How well do first-principles methods describe EuPo (Fm-3m)?

Volume
- calculated, PBEsol: 35.02 Å³/atom
- calculated, r2SCAN+rVV10: 37.09 Å³/atom
- calculated, HSE12: 39.22 Å³/atom
- calculated, HSE06: 38.52 Å³/atom
- calculated, r2SCAN: 37.69 Å³/atom
- experiment: 37.93 Å³/atom (diffraction)

Lattice constant a
- calculated, PBEsol: 6.544 Å
- experiment: 6.72 Å